Formula, Symmetry, Case, Method, Volume per atom [Å3/atom], observed
Nb4BaO11, "P6322, hexagonal", -, DFT-r2SCAN, 13.5, -
Sr6P3N, "P21/c, monoclinic", -, DFT-r2SCAN, 29.3, -
Bi3Se2, "R-3m, rhombohedral", -, r2SCAN+rVV10, 30.0, -
CuRbO2, "Cmcm, orthorhombic", -, r2SCAN+U, 19.4, volume = 19.50 Å³/atom (diffraction)
BeY2O4, "Pnma, orthorhombic", -, DFT-HSE06, 13.0, volume = 12.98 Å³/atom (diffraction)
Cu7Ge, "P21/m, monoclinic", -, DFT-r2SCAN, 11.9, -
κ-Na2Si2O5, -, -, DFT-r2SCAN, 12.9, volume = 13.07 Å³/atom (diffraction)
Ni3B2O6, "Pnnm, orthorhombic", -, DFT-r2SCAN, 9.0, volume = 9.07 Å³/atom (diffraction)
Er2AsCl2, "P-3m1, trigonal", -, r2SCAN+rVV10, 24.6, -
PbZn16Mg7As16, "C2/m, monoclinic", -, B3LYP, 20.6, -
Ni5Fe7, "P4/mmm, tetragonal", -, DFT-r2SCAN, 11.3, -
Zr3MgN4, "Pm-3m, cubic", -, DFT-r2SCAN, 11.7, -
Al2Sr2SiO7, "Cmm2, orthorhombic", -, DFT-r2SCAN, 13.5, -
half-Heusler SnIrTi, -, -, r2SCAN+rVV10, 19.4, -
RhSi, "Pnma, orthorhombic", -, DFT-r2SCAN, 13.7, RhSi (P21/c): volume = 13.04 Å³/atom (diffraction)
AlCuCl4, "P-42c, tetragonal", -, DFT-r2SCAN, 24.6, "AlCuCl4 (Pna21): volume = 25.06 Å³/atom (293 K, diffraction)"
K2SiAs2, "Ibam, orthorhombic", -, r2SCAN+rVV10, 29.0, -
PtSe, "P42/mmc, tetragonal", -, r2SCANh, 21.5, -
Be4IrTi, "F-43m, cubic", -, DFT-r2SCAN, 9.9, -
In2RhY, "Cmcm, orthorhombic", -, DFT-r2SCAN, 21.6, -
Cu7AuIn8S16, I-4, no spin, r2SCANh, 21.5, -
Y4Pt3Zn, Pmm2, -, DFT-r2SCAN, 22.4, -
PtNd2O4, "I4/mmm, tetragonal", -, DFT-r2SCAN, 14.3, -
1T-NiTe2, -, -, vdW-DF-cx, 22.1, volume = 22.94 Å³/atom (diffraction)
KAsS2, "P1, triclinic", treated as non-magnetic, DFT-r2SCAN, 28.9, -
GaNi3Mn, "Amm2, orthorhombic", -, DFT-r2SCAN, 11.6, -
Bi11In20AlSe48, F222, -, HSEsol, 28.0, -
MnPrO4, "P21/c, monoclinic", -, DFT-r2SCAN, 13.4, -
W16PbBa7O48, "C2/m, monoclinic", -, r2SCAN+U, 15.5, -
ZnCeSbO, "P4/nmm, tetragonal", -, r2SCAN+rVV10, 20.6, -
Ga2CaS4, "Cccm, orthorhombic", -, r2SCAN+rVV10, 21.8, "Ga2CaS4 (P21/c): volume = 22.55 Å³/atom (270 K, diffraction)"
MgIn2S4, P4122, -, DFT-r2SCAN, 22.2, MgIn2S4 (Fd-3m): volume = 21.80 Å³/atom (diffraction)